When Au1 Tb1 Zn1 in Pnma is calculated with DFT-PBE, the volume is 21 Å³/atom.
When Ba3 Ca1 Mn3 O9 in P$\bar{6}$m2 is calculated with r²SCAN+U, the maximum magnetic moment on an individual atom is 4.11 Bohr magnetons, the μ$_{0M}$ is 0.00 T and the min(E$_{non}$-FM) − E$_{FM}$ is -83 meV per magnetic atom.
When CdI2-type vanadous chloride (double counting: following, kelvin: 600) is calculated with PBEsol+DMFT at 600 K, paramagnetic, the maximum persistent local magnetic moment along one axis in the paramagnetic state (DMFT) is 3.0 Bohr magnetons and the highest DMFT-calculated instantaneous local moment along the quantization axis is 3.05 Bohr magnetons.
We ran DFT-HSE06 on Cu2 Ge1 Mg1 Se4 in I$\bar{4}$ and found that its calculated E$_g$ (direct) is 1.30 eV.
Experiment gives LiAlO2 (P41212) a volume of 10.43 Å³/atom (345 K, diffraction). We ran DFT-r2SCAN on lithium aluminium oxide in P6$_3$mc and found that its volume is 8 Å³/atom.
We ran r²SCAN+U on Cl9 Cs5 Ni2 in C2/m and found that its magnetic moment per atom is 0.0 μB/atom.
We ran DFT-r2SCAN on Au1 Ca3 O6 Ru1 in R$\bar{3}$c and found that its volume is 13 Å³/atom.
As measured, Na1 Nb1 S2 (P63/mmc) has a volume of 17.81 Å³/atom (diffraction). When Na1 Nb1 S2 in P$\bar{6}$m2 is calculated with HSEsol, the volume is 17 Å³/atom.